Relaxed structures from a DFT study of Nb on As's site in As2Te3 (C2/m)

They can include metastable forms and reference structures, such as a clean host or a free molecule. Learned potentials proposed many of the starting structures, and made any amorphous part.

A periodic cell (20 As and 30 Te atoms), relaxed in HSE06:
50
Lattice="-0.8559 0 9.9521 7.3066 -10.0542 0.0239 7.3066 10.0542 0.0239" pbc="T T T"
Te 5.395 -2.011 0.32
Te 5.411 2.013 0.313
Te 5.39 6.043 0.344
Te 5.37 -6.035 0.357
Te 12.657 0.005 0.388
As 10.215 -4.039 1.437
As 2.905 -2.009 1.385
As 10.15 -0.019 1.415
As 2.925 2.008 1.379
As 10.194 4.016 1.465
Te 7.508 -4.042 2.723
Te 7.476 -0.007 2.725
Te 7.497 4.048 2.749
Te 7.544 -8.056 2.756
Te 7.54 8.069 2.774
Te 3.673 -4.023 3.377
Te 10.943 -1.996 3.407
Te 3.717 0.011 3.368
Te 10.936 2.006 3.415
Te 3.675 4.04 3.368
As 8.52 -6.037 4.212
As 8.477 -2.027 4.196
As 1.269 0.012 4.219
As 8.467 2.013 4.2
As 8.523 6.043 4.229
As 5.211 -6.049 5.776
As 5.227 -2.021 5.756
As 12.557 0.007 5.817
As 5.242 2.011 5.757
As 5.242 6.055 5.775
Te 10.098 -4.006 6.636
Te 2.779 -2.009 6.603
Te 10.099 0.005 6.641
Te 2.796 2.031 6.597
Te 10.066 4.02 6.645
Te 6.24 -4.035 7.224
Te 6.24 -0.006 7.216
Te 6.256 4.033 7.23
Te 6.243 -8.037 7.253
Te 6.252 8.053 7.257
As 3.584 -0.016 8.543
As 3.562 -4.05 8.574
As 10.861 -2.002 8.598
As 10.854 1.994 8.616
As 3.591 4.03 8.564
Te 8.377 -2.013 9.646
Te 1.105 0.004 9.623
Te 8.417 -6.03 9.653
Te 8.365 2.011 9.662
Te 8.389 6.032 9.671

A periodic cell (20 As and 30 Te atoms), relaxed in DD-RSH-CAM:
50
Lattice="-0.8559 0 9.9521 7.3066 -10.0542 0.0239 7.3066 10.0542 0.0239" pbc="T T T"
Te 5.377 -6.033 0.34
Te 5.4 -2.003 0.323
Te 5.404 2.023 0.319
Te 5.381 6.044 0.331
Te 12.659 0 0.365
As 10.18 -4.044 1.428
As 2.885 -2.002 1.391
As 10.135 -0.014 1.415
As 2.891 2.005 1.381
As 10.179 4.027 1.458
Te 7.541 -8.06 2.771
Te 7.517 -4.03 2.758
Te 7.511 0.001 2.781
Te 7.534 4.049 2.797
Te 7.553 8.06 2.797
Te 3.724 -4.007 3.377
Te 10.994 -2.004 3.398
Te 3.734 0.015 3.367
Te 10.999 2.009 3.407
Te 3.693 4.034 3.367
As 8.534 -6.038 4.242
As 8.532 -2.028 4.248
As 1.28 0.012 4.246
As 8.536 2.015 4.26
As 8.575 6.047 4.277
As 5.146 -6.047 5.719
As 5.199 -2.016 5.729
As 12.457 0.006 5.745
As 5.207 2.015 5.727
As 5.156 6.052 5.715
Te 10.014 -4.015 6.624
Te 2.744 -2.001 6.601
Te 10.007 0.008 6.635
Te 2.748 2.025 6.588
Te 10.003 4.032 6.64
Te 6.186 -8.047 7.194
Te 6.205 -4.04 7.194
Te 6.22 0.002 7.212
Te 6.214 4.049 7.2
Te 6.188 8.053 7.195
As 3.585 -0.006 8.545
As 3.569 -4.033 8.568
As 10.848 -2.009 8.585
As 10.855 2 8.608
As 3.579 4.022 8.559
Te 8.375 -6.035 9.648
Te 1.075 -0.003 9.617
Te 8.342 -2.009 9.654
Te 8.342 2.023 9.672
Te 8.37 6.038 9.671

A periodic cell (19 As, 1 Nb and 30 Te atoms, charge -1, net moment 1 μB), relaxed in HSE06 with forces of up to 0.11 eV/Å left:
50
Lattice="-0.8559 0 9.9521 7.3066 -10.0542 0.0239 7.3066 10.0542 0.0239" pbc="T T T"
Te 5.42 1.916 0.141
Te 5.394 -1.962 0.204
Te 5.417 6.078 0.349
Te 5.397 -6.031 0.385
Te 12.604 0.007 0.373
As 2.892 -2.029 1.247
As 2.935 2.047 1.209
As 10.244 -4.147 1.437
As 10.115 -0.033 1.384
As 10.253 4.108 1.562
Te 7.525 -8.028 2.73
Te 7.482 -4.034 2.721
Te 7.484 4.042 2.687
Te 7.448 -0.002 2.754
Te 7.529 8.075 2.775
Te 3.728 -0.008 3.304
Te 3.719 4.029 3.293
Te 3.703 -4.001 3.382
Te 10.918 -1.982 3.414
Te 10.913 2.031 3.432
As 8.544 -6.067 4.175
As 8.461 -2.026 4.218
As 1.306 0.013 4.17
As 8.441 2.038 4.199
As 8.523 6.062 4.212
As 5.158 -5.992 5.738
As 12.573 0.065 5.766
As 4.902 1.015 5.783
As 5.318 6.133 5.758
As 5.02 -1.678 6.17
Te 10.134 -3.999 6.612
Te 2.446 -2.042 6.577
Te 10.116 0.042 6.615
Te 2.682 2.021 6.666
Te 10.024 4.044 6.689
Te 6.186 -7.979 7.232
Te 6.272 4.162 7.159
Te 6.164 -4.05 7.258
Te 6.189 8.152 7.284
Te 6.676 0.126 7.747
Nb 3.873 -0.125 8.017
As 10.791 -1.976 8.531
As 3.884 4.129 8.527
As 3.648 -4.183 8.628
As 10.795 1.971 8.607
Te 1.37 -0.019 9.474
Te 8.455 -6.021 9.584
Te 8.308 -2.014 9.642
Te 8.342 2.086 9.71
Te 8.378 6.024 9.665

A periodic cell (19 As, 1 Nb and 30 Te atoms, charge +1, net moment 1 μB), relaxed in HSE06:
50
Lattice="-0.8559 0 9.9521 7.3066 -10.0542 0.0239 7.3066 10.0542 0.0239" pbc="T T T"
Te 5.439 -1.952 0.241
Te 5.452 2.051 0.295
Te 5.332 -6.1 0.376
Te 5.336 6.095 0.399
Te 12.634 -0.026 0.501
As 10.079 3.835 1.334
As 10.106 -3.955 1.413
As 3.003 -1.905 1.432
As 2.999 2.136 1.435
As 10.122 -0.069 1.497
Te 7.304 0.012 2.562
Te 7.339 -4.058 2.662
Te 7.44 4.138 2.74
Te 7.555 -8.032 2.837
Te 7.616 8.058 2.913
Te 3.621 4.088 3.338
Te 3.76 0.049 3.392
Te 10.745 -2.019 3.482
Te 10.771 1.969 3.48
Te 3.818 -4.078 3.569
As 8.216 -1.996 4.094
As 8.257 2.005 4.112
As 8.473 -6.02 4.275
As 1.32 0.047 4.306
As 8.58 6.093 4.395
As 4.895 -2.401 5.354
As 5.286 2.225 5.676
As 5.219 -6.192 5.768
As 5.387 6.148 5.839
As 12.729 -0.018 5.9
Te 10.192 -3.959 6.633
Te 10.226 -0.008 6.608
Te 2.819 2.038 6.611
Te 2.656 -1.991 6.655
Te 10.072 3.926 6.716
Te 6.177 -4.095 7.003
Te 6.095 0.159 7.083
Te 6.307 4.118 7.255
Te 6.297 -8.064 7.379
Te 6.346 8.069 7.426
Nb 3.708 0.055 8.418
As 3.528 -4.233 8.585
As 10.892 -1.918 8.633
As 10.906 1.893 8.604
As 3.588 4.226 8.56
Te 8.407 -5.998 9.624
Te 8.364 -1.961 9.597
Te 8.355 1.946 9.618
Te 1.235 -0.037 9.69
Te 8.392 6.009 9.716

A periodic cell (19 As, 1 Nb and 30 Te atoms, charge -1, net moment 1 μB), relaxed in DD-RSH-CAM:
50
Lattice="-0.8559 0 9.9521 7.3066 -10.0542 0.0239 7.3066 10.0542 0.0239" pbc="T T T"
Te 5.439 1.913 0.144
Te 5.411 -1.948 0.199
Te 5.412 -6.035 0.388
Te 12.619 0.001 0.38
Te 5.433 6.077 0.35
As 2.934 2.042 1.237
As 2.888 -2.032 1.259
As 10.232 -4.116 1.444
As 10.098 -0.025 1.397
As 10.235 4.095 1.552
Te 7.527 -8.035 2.729
Te 7.471 -4.036 2.697
Te 7.437 -0.005 2.747
Te 7.47 4.046 2.674
Te 7.528 8.074 2.778
Te 3.751 -0.005 3.303
Te 3.73 4.023 3.302
Te 3.717 -3.998 3.382
Te 10.923 -1.991 3.429
Te 10.913 2.028 3.446
As 8.544 -6.065 4.185
As 8.451 -2.035 4.222
As 1.319 0.008 4.194
As 8.426 2.041 4.205
As 8.528 6.06 4.227
As 5.169 -5.979 5.732
As 5.314 6.093 5.749
As 12.587 0.052 5.765
As 4.913 1.094 5.816
As 5.02 -1.622 6.144
Te 10.117 -4.008 6.605
Te 2.427 -2.032 6.581
Te 10.118 0.035 6.6
Te 2.621 2.026 6.666
Te 10.017 4.044 6.678
Te 6.27 4.091 7.136
Te 6.193 -7.985 7.247
Te 6.184 -4.017 7.239
Te 6.191 8.126 7.298
Te 6.707 0.094 7.737
Nb 3.865 -0.102 8.019
As 10.812 -1.976 8.53
As 3.854 4.123 8.53
As 3.664 -4.171 8.617
As 10.815 1.977 8.602
Te 1.366 -0.015 9.463
Te 8.451 -6.013 9.58
Te 8.29 -2.026 9.643
Te 8.374 6.01 9.647
Te 8.324 2.083 9.703

A periodic cell (19 As, 1 Nb and 30 Te atoms, charge +1, net moment 1 μB), relaxed in DD-RSH-CAM:
50
Lattice="-0.8559 0 9.9521 7.3066 -10.0542 0.0239 7.3066 10.0542 0.0239" pbc="T T T"
Te 5.43 -1.963 0.252
Te 5.467 2.03 0.279
Te 5.347 -6.095 0.372
Te 5.358 6.099 0.389
Te 12.657 -0.017 0.502
As 10.074 3.847 1.349
As 10.108 -3.941 1.408
As 2.979 2.123 1.432
As 2.971 -1.967 1.473
As 10.131 -0.05 1.485
Te 7.307 0.006 2.544
Te 7.357 -4.063 2.646
Te 7.434 4.12 2.721
Te 7.585 -8.028 2.85
Te 7.621 8.052 2.923
Te 3.783 0.036 3.403
Te 3.649 4.088 3.352
Te 3.833 -4.063 3.544
Te 10.748 -2.02 3.484
Te 10.759 1.977 3.489
As 8.208 -2.001 4.103
As 8.228 1.998 4.125
As 8.496 -6.02 4.308
As 1.335 0.038 4.338
As 8.597 6.078 4.408
As 4.908 -2.299 5.376
As 5.232 2.173 5.623
As 5.247 -6.133 5.766
As 5.382 6.128 5.814
As 12.753 -0.002 5.879
Te 10.181 -3.953 6.634
Te 10.244 -0.004 6.592
Te 2.762 2.026 6.625
Te 2.616 -1.992 6.653
Te 10.083 3.938 6.701
Te 6.173 -4.031 7.044
Te 6.039 0.082 7.038
Te 6.287 4.074 7.219
Te 6.312 -8.041 7.381
Te 6.346 8.063 7.417
Nb 3.667 0.046 8.443
As 3.547 -4.205 8.595
As 10.91 -1.916 8.62
As 10.933 1.911 8.601
As 3.599 4.216 8.555
Te 8.397 -6.005 9.63
Te 8.365 -1.96 9.586
Te 8.367 1.949 9.614
Te 1.21 -0.044 9.723
Te 8.376 6.019 9.722
